Formula & Symmetry & Case & Theory & Remark & Result & measured \\
\hline
TaNbC$_{2}$ & P$\bar{6}$m2 & oxygen at the carbon position (O$_{\mathrm{C}}$) (next to 3 Nb and 2 Ta), doped with 25% oxygen & AM05 & - & density of states within about 0.4 eV of the Fermi level 0.502 states/eV per atom & - \\
Ta$_{2}$W & P4/mmm & neutral tungsten-site vacancy (V$_{\mathrm{W}}$), 24 atoms/cell & r2SCAN meta-GGA & - & density of states within about 0.4 eV of the Fermi level 0.927 states/eV per atom & - \\
HfTa$_{3}$C$_{4}$ & Pm$\bar{3}$m & neutral carbon-site vacancy (V$_{\mathrm{C}}$) (next to 2 Hf and 4 Ta), 32 atoms/cell & r2SCAN meta-GGA & - & density of states within about 0.4 eV of the Fermi level 0.294 states/eV per atom & - \\
CaNiZnP$_{2}$ & I$\bar{4}$m2 & silver at the nickel position (Ag$_{\mathrm{Ni}}$), 1/5 substitution & DFT (PBEsol) & - & density of states within about 0.4 eV of the Fermi level 0.388 states/eV per atom & - \\
Ni3Fe & I4/mmm & Zn substituting for Fe, 12.5% Zn & DFT-LDA & - & density of states within about 0.4 eV of the Fermi level 1.071 states/eV per atom; spin polarisation near the Fermi level -52.28 %; net spin moment of the cell 32.7 μB; largest spin moment on one atom 2.801 μB & - \\
RuNi$_{2}$AgAl$_{4}$ & P4/mmm & lithium at the silver position (Li$_{\mathrm{Ag}}$), 1/4 substitution & DFT (PBE) & - & density of states within about 0.4 eV of the Fermi level 0.434 states/eV per atom & - \\
NbVN2 & Pmm2 & - & r2SCAN meta-GGA & doubtful: the average over energy may be far from the value at the Fermi level itself, and can even change the other way & density of states within about 0.4 eV of the Fermi level 0.156 states/eV per atom & - \\
IrPtPd$_{2}$Si$_{4}$ & Pm & neutral oxygen interstitial (O$_{\mathrm{i}}$), 32 atoms/cell & r2SCAN meta-GGA & - & density of states within about 0.4 eV of the Fermi level 0.190 states/eV per atom & - \\
L12 Fe3Pt & Pm-3m & neutral Pt vacancy, 32-atom cell & DFT (PBEsol) & - & density of states within about 0.4 eV of the Fermi level 1.115 states/eV per atom; spin polarisation near the Fermi level -48.93 %; largest spin moment on one atom 2.718 μB & - \\
Fe$_{5}$Co$_{2}$PtNi$_{2}$ & P4mm & - & r2SCAN meta-GGA & - & density of states within about 0.4 eV of the Fermi level 0.695 states/eV per atom; spin polarisation near the Fermi level -61.51 %; largest spin moment on one atom 3.204 μB & - \\
HfZrNb2O8 & Pm & neutral O vacancy (next to 2 Hf, 1 Nb and 1 Zr), 24-atom cell & DFT-LDA & - & density of states within about 0.4 eV of the Fermi level 0.421 states/eV per atom & - \\
Zr$_{2}$CN & Pmmm & oxygen at the nitrogen position (O$_{\mathrm{N}}$), +3% biaxial strain in the (100) plane (cubic {110}), 1 in 8 substituted & DFT (PBEsol) & - & density of states within about 0.4 eV of the Fermi level 0.271 states/eV per atom & - \\
Si$_{4}$GeC$_{2}$Sn & Cm & - & rev-vdW-DF2 & - & density of states within about 0.4 eV of the Fermi level 0.123 states/eV per atom & - \\
W$_{3}$MoSi$_{8}$ & Pmmm & indium at the silicon position (In$_{\mathrm{Si}}$) (next to 5 Si and 5 W), 1/16 substitution & r2SCAN meta-GGA & - & density of states within about 0.4 eV of the Fermi level 0.173 states/eV per atom & - \\
YB$_{2}$C$_{2}$ & P4/mbm & neutral carbon-site vacancy (V$_{\mathrm{C}}$), 40 atoms/cell & rev-vdW-DF2 & - & density of states within about 0.4 eV of the Fermi level 0.178 states/eV per atom & - \\
HfZr$_{3}$Au$_{6}$In$_{6}$ & Fmm2 & - & revPBE & - & density of states within about 0.4 eV of the Fermi level 0.631 states/eV per atom & - \\
Pt$_{2}$CuAl & P4/mmm & neutral platinum-site vacancy (V$_{\mathrm{Pt}}$), 32 atoms/cell & DFT (PBEsol) & - & density of states within about 0.4 eV of the Fermi level 0.242 states/eV per atom & - \\
W$_{2}$C & Pbcn & neutral carbon self-interstitial (C$_{\mathrm{i}}$), 24 atoms/cell & DFT-LDA & - & density of states within about 0.4 eV of the Fermi level 0.489 states/eV per atom & - \\
alpha-MoGe$_{2}$ & - & silicon at the germanium position (Si$_{\mathrm{Ge}}$) (10-fold site), doped with 6.25% silicon & DFT-LDA & - & density of states within about 0.4 eV of the Fermi level 0.140 states/eV per atom & - \\
MoVS$_{2}$Te$_{2}$ & P$\bar{6}$m2 & chlorine at the sulfur position (Cl$_{\mathrm{S}}$), doped with 25% chlorine & AM05 & - & density of states within about 0.4 eV of the Fermi level 0.678 states/eV per atom; spin polarisation near the Fermi level -9.82 %; net spin moment of the cell 2.446 μB; largest spin moment on one atom 0.722 μB & - \\
GaAl$_{2}$ & C2/m & - & DFT (PBEsol) & - & density of states within about 0.4 eV of the Fermi level 0.399 states/eV per atom & - \\
Zr3NbMo2N6 & Cm & - & DFT-LDA & - & density of states within about 0.4 eV of the Fermi level 0.270 states/eV per atom & - \\
SnSi$_{3}$C$_{2}$Ge$_{2}$ & P3m1 & - & DFT (PBEsol) & - & density of states within about 0.4 eV of the Fermi level 0.128 states/eV per atom & - \\
MgCu2-type YNi$_{2}$ & - & cobalt at the nickel position (Co$_{\mathrm{Ni}}$), 1/16 substitution & DFT (PBE) & - & density of states within about 0.4 eV of the Fermi level 0.768 states/eV per atom & - \\
NbW$_{2}$CN$_{2}$ & Cm & - & optB88-vdW & - & density of states within about 0.4 eV of the Fermi level 0.275 states/eV per atom & - \\
FeI2 & P-3m1 & - & rev-vdW-DF2 & - & density of states within about 0.4 eV of the Fermi level 1.061 states/eV per atom; spin polarisation near the Fermi level -80.31 %; largest spin moment on one atom 3.360 μB & ordered moment = 3.7 μB (for Fe) \\
Sn$_{2}$CGe & P$\bar{4}$m2 & nitrogen at the carbon position (N$_{\mathrm{C}}$), doped with 12.5% nitrogen & DFT (PBE) & - & density of states within about 0.4 eV of the Fermi level 0.234 states/eV per atom & - \\
ZrTiCoSi$_{2}$ & I$\bar{4}$m2 & tantalum at the titanium position (Ta$_{\mathrm{Ti}}$), doped with 20% tantalum & DFT (PBE) & - & density of states within about 0.4 eV of the Fermi level 0.817 states/eV per atom; spin polarisation near the Fermi level 19.35 %; net spin moment of the cell 6.285 μB; largest spin moment on one atom 0.818 μB & - \\
Ta$_{2}$NbC$_{2}$ & R$\bar{3}$m & hafnium at the tantalum position (Hf$_{\mathrm{Ta}}$), 1/14 substitution & DFT (PBE) & - & density of states within about 0.4 eV of the Fermi level 0.318 states/eV per atom & - \\
LaMo$_{6}$S$_{8}$ & R$\bar{3}$ & neutral lanthanum-on-molybdenum antisite defect (La$_{\mathrm{Mo}}$), 30 atoms/cell & vdW-DF-C09 & - & density of states within about 0.4 eV of the Fermi level 0.254 states/eV per atom & - \\
WB & C2/c & neutral tungsten-site vacancy (V$_{\mathrm{W}}$), 32 atoms/cell & r2SCAN meta-GGA & - & density of states within about 0.4 eV of the Fermi level 0.293 states/eV per atom & - \\
β1-Ni$_{3}$Si & - & tin at the silicon position (Sn$_{\mathrm{Si}}$), 1/8 substitution & DFT (PBE) & doubtful & density of states within about 0.4 eV of the Fermi level 0.561 states/eV per atom & - \\